DFT results

## Rb4TiO4 (C2/c)
DFT (r2SCAN) results
net spin moment: 0.0 Bohr magnetons per atom

## NaYTe2 (R-3m), Sb(Te) defect
r2SCAN+rVV10, against HSE06's band edges results
donor ionization energy ΔE_D from the conduction band edge: 1.71 eV
acceptor ionization energy of the dopant: 0.57 eV
deepest defect transition level, from the nearer of the VBM and CBM: 0.57 eV

## LaCu2 (P6/mmm)
DFT (r2SCAN) results
density: 7.13 g cm⁻³
cohesive energy (E_coh): 4.10 eV per atom
N(E_F): 0.578 per eV per atom

## KW2P3 (P63/mmc), (0001) surface plane, terminated at a different atomic plane
DFT (PBE) results
surface energy per unit area: 1.1 J/m^2

## CaLu2O4 (Pnma)
r2SCAN+rVV10 results
mean atomic volume: 13 A^3/atom
observed: volume 13.29 Å³/atom (diffraction)

## Hf7Rh8Hg3Cd2 (P4/mmm)
r2SCAN+rVV10 results
mean atomic volume: 18 A^3/atom

## Li3AlP2 (Cmce)
hybrid DFT (HSE06) results
calculated energy gap: 2.2 eV
observed: band gap 2.75 eV (orthorhombic, approximate value)

## YPt2Si (Pnma)
DFT (r2SCAN) results
net spin moment: 0.0 Bohr magnetons per atom

## CsHf2P3 (P-3m1)
r2SCAN+rVV10 results
net spin moment: 0.0 Bohr magnetons per atom

## Pa2Sb (I4/mmm)
DFT (r2SCAN) results
net spin moment: 0.5 Bohr magnetons per atom

## CdBr2 (R-3m)
HSE06+D3 results
net spin moment: 0.0 Bohr magnetons per atom

## Pd2InAl (P21)
DFT (r2SCAN) results
mean atomic volume: 16 A^3/atom

## NaBaSb (P4/nmm)
r2SCAN+rVV10 results
mean atomic volume: 35 A^3/atom

## Cs6Al4O9 (R-3m)
DFT (r2SCAN) results
net spin moment: 0.0 Bohr magnetons per atom

## Tm5Pd2Tl (Cmcm)
DFT (r2SCAN) results
remark: 4f moments left out
net spin moment: 0.0 Bohr magnetons per atom

## B-doped diamond (C) with a dopant concentration of 10^18.82 cm⁻³, annealed at 700 °C after growth at 1100 °C and a hydrogen pressure of 10^−1 bar
Our DFT code (r2SCAN) results
remark: hydrogen from H2 or its compound with the anion, whichever gives it the lower chemical potential; in holes, at the solubility limit
doping limit in cm⁻³ (log10): 18.24

## orthorhombic rhodium monosilicide
DFT (r2SCAN) results
ΔE_f: -0.8 eV per atom
observed: RhSi (P213): formation enthalpy -122.17 kJ/mol

## Er2Ni2I (Cmmm)
DFT (r2SCAN) results
ΔE_f: -0.6 eV per atom

## PdPbGe7As (P3m1), (0001) surface
r2SCAN+rVV10 results
surface energy per unit area: 0.2 J/m^2

## Cd2GeI6 (R-3m)
DD-r2SCANH with spin-orbit coupling results
smallest vertical gap relative to the band gap E_g, both from DD-r2SCANH: 0.19 eV

## ZrSeS (C2/m), (001) surface plane
r2SCAN+rVV10 results
remark: perhaps lowered by a distortion
surface energy per unit area: 0.3 J/m^2

## 4H-SiC, doped with 10^18.4 cm⁻³ Al and 10^17.2 cm⁻³ Sn, grown at 1650 °C with anion share 1 and 10^−1 bar of hydrogen
Our DFT code (r2SCAN) results
remark: hydrogen from H2 or its compound with the anion, whichever gives it the lower chemical potential; in holes, at the solubility limit
doping limit in cm⁻³ (log10): 19.62

## Si with 5% Ge, doped with 10^15.4 cm⁻³ Ga, grown at 700 °C
VASP (PBEsol with hybrid band edges) results
log₁₀(p/cm⁻³): 15.40
thermodynamic supersaturation: -0.876 eV

## ScPd3B (Pm-3m)
r2SCAN+rVV10 results
net spin moment: 0.0 Bohr magnetons per atom